First-principles data

HSE06@PBE run on quartz (SiO2) [P3121, #152], biaxially strained by +1.5% in the (0001) plane finished: calculated E_gap = 7.6 eV; vs measured: unstrained SiO2 (quartz, P3121): band gap = 9.0 eV (approximate)
DFT-LDA run on MgHg2Te3 [P3m1, #156] finished: calculated E_gap = 0.0 eV
r²SCAN run on NiAgIr2 [P4/mmm, #123], in the NiAgCu2 lattice finished: calculated E_gap = 0.0 eV
GGA-PBEsol run on CrB-type NbB, uniaxial strain ∥ [010]: +0.5% finished: calculated E_gap = 0.0 eV; vs measured: unstrained NbB (Cmcm): band gap = 0 eV (a metal, no gap)
PBEsol+D3(BJ) run on zinc-blende AlP [F-43m] finished: calculated E_gap = 1.4 eV; vs measured: band gap = 2.45 eV (zincblende, 298 K, indirect)
WC run on TiTaSi2 [R-3m, #166] finished: calculated E_gap = 0.0 eV
DFT-LDA run on Ga2AlSb3 [I-4m2, #119] finished: calculated E_gap = 0.5 eV
AM05 run on TiTaMo2 [P4mm, #99] finished: calculated E_gap = 0.0 eV